Compound & Symmetry & Case & Method & Remark & Result & observed \\
\hline
Pd$_{2}$ZrZn & P6$_{3}$/mmc & at the lattice parameters of MgZrPd$_{2}$ & PBEsol+DMFT & - & long-time d-shell moment in the paramagnet (maximum over sites) 0.006 μB; instantaneous d-shell moment (maximum over sites) 0.705 μB; mass enhancement factor 1.005 & - \\
TaCo2Ni & I-4m2 & +1.5% shear strain between [100] and [001] & DFT (r2SCAN) & - & mean nearest-neighbor separation 2.560 Å; shortest Ta nearest-neighbour distance 2.563 Å; distance from tantalum to the furthest atom in its first coordination sphere 2.599 Å & - \\
V2CrGaO6 & R3 & - & DFT-PBEsol & - & formation enthalpy -2.14 eV per atom & - \\
Ga5Al2P4Sb3 & R3m & - & PET-OMAD-S (machine-learned potential) & - & bulk modulus 63 GPa & - \\
LiPt$_{5}$ & P4/mmm & at the lattice parameters of Pt$_{5}$Cu & DFT (r2SCAN) & - & density of states within about 0.2 eV of the Fermi energy 1.269 states/eV per atom; VRH shear modulus G 55.80 GPa; modulus of elasticity (Hill average) 146.7 GPa; second-order elastic constant C$_{11}$ 313.2 GPa; second-order elastic constant C$_{12}$ 101.5 GPa; second-order elastic constant C$_{13}$ 109.1 GPa & - \\
L11 PtCu & R-3m & +1.6% biaxial strain in the (10-10) plane & EAM (force field) & - & average volume per atom 13.0 Å³/atom & - \\
MnZnBaO$_{4}$ & Fmm2 & - & DFT (r2SCAN) & - & formation enthalpy -1.97 eV per atom & - \\
Cd$_{2}$Pt$_{3}$Fe & P4/mmm & - & DFT-PBEsol & - & total magnetic moment per atom 0.59 μ_B/atom & - \\
C$_{6}$H$_{6}$BrN & P2$_{1}$/m & at 1.5 gigapascals & rVV10 & - & average volume per atom 10.0 Å³/atom & C6H6BrN (P21/m) at ambient pressure: volume 11.43 Å³/atom (120 K, diffraction) \\
Sc2TaMn2 & Cmmm & - & DFT-PBEsol & - & total magnetic moment per atom 0.17 μ_B/atom & - \\
magnesium boron nitride (Mg$_{3}$BN$_{3}$) & P4/mmm & (100)-plane biaxial strain: +0.75% & evGW@r2SCAN & - & calculated band gap 2.04 eV & - \\
SnPd4In & Cmmm & - & HSEsol & - & average volume per atom 16.1 Å³/atom & - \\
InNi$_{4}$La$_{2}$Si$_{3}$ & P$\bar{4}$m2 & - & DFT-PBEsol & - & average volume per atom 16.7 Å³/atom & - \\
V$_{2}$NiCoSb$_{4}$ & P312 & - & PET-OMat-S (machine-learned potential) & doubtful: it relaxed to a cell whose proportions differ from the given one's by over 8% & VRH shear modulus G 52.51 GPa; modulus of elasticity (Hill average) 137.3 GPa; maximum zone-centre vibrational frequency of the computational cell 274.7 cm^-1; relative energy vs. P$\bar{3}$m1 ordering -2.101 meV atom⁻¹; ν$_{H}$ 0.307; polycrystalline longitudinal sound velocity 4.870 km s⁻¹ & - \\
Ga$_{3}$In$_{5}$P$_{4}$As$_{4}$ & R3m & - & DFT (r2SCAN) & - & m$_{e}$* 0.05 m₀ & - \\
CdSe & Fm-3m & +5.4% shear strain between [110] and [001] & MS-B86bl & doubtful: the average over energy may be far from the value at the Fermi level itself, and can even change the other way & density of states within about 0.2 eV of the Fermi energy 0.224 states/eV per atom & - \\
AuRh$_{3}$ & Cmmm & - & DFT (LDA) & - & density of states within about 0.2 eV of the Fermi energy 1.625 states/eV per atom; Fermi velocity averaged over the Fermi surface 3.209 10⁵ m/s & - \\
Ru$_{3}$Ge & P6$_{3}$/mmc & - & WC & - & density of states within about 0.2 eV of the Fermi energy 1.503 states/eV per atom & - \\
AlRhNbLi & F$\bar{4}$3m & - & MACE-MPA-0 (machine-learned potential) & - & formation enthalpy -0.53 eV per atom & - \\
Al$_{2}$AuSrGe & I4mm & at 0.5 gigapascals & DFT-PBEsol & - & density of states within about 0.2 eV of the Fermi energy 0.249 states/eV per atom & - \\
tetragonal KLiSn4Cl10 & I422, #97 & - & HSE06@PBE & - & calculated E$_{g}$^dir 3.746 eV & - \\
RuMnCaSi$_{2}$ & I$\bar{4}$m2 & parallel spin alignment & BEEF-vdW & - & total magnetic moment per atom 0.46 μ_B/atom & - \\
Nb$_{6}$PbS$_{16}$ & Amm2 & - & SevenNet-l3i5 (machine-learned potential) & - & average volume per atom 23.2 Å³/atom & - \\
Mo$_{4}$Ru$_{3}$ & I4/mmm & at the lattice parameters of W$_{3}$Mo$_{4}$ & DFT (r2SCAN) & - & bulk modulus 203 GPa & - \\